crystal & symmetry & case & experimental value & functional & theoretical band gap [eV] \\
\hline
Tl6SiGeF14 & Cmmm & - & - & HSE06@PBE & 4.66 \\
Cd5S4Se (11-20) surface & R3m & 8.3 Å slab & - & PBEsol & 1.59 \\
Ge5Si & Imm2 & (010) surface, 18.2 Å film, hydrogen-capped & - & HSE06@PBE & 1.03 \\
TiSiO4 (titanium orthosilicate) & C2/m & (100) slab, 4.4 Å slab & - & r²SCAN & 1.93 \\
diamond cubic Si & Fd-3m & - & band gap 1.12 eV (diamond cubic, 300 K, absorptance spectroscopy with Tauc analysis) & LDA & 0.52 \\
SnSi7Ge8 & F-43m & - & - & HSE06 & 0.96 \\
Ti (titanium) & Fm-3m & (111) slab, 19.0 Å slab & bulk Ti (hexagonal): band gap 0 eV (a metal, no gap) & vdW-DF-cx & 0.00 \\
zhangpeishanite (BaFCl) & - & (100) slab, 6.6 Å slab & - & HSE06@PBE & 5.95 \\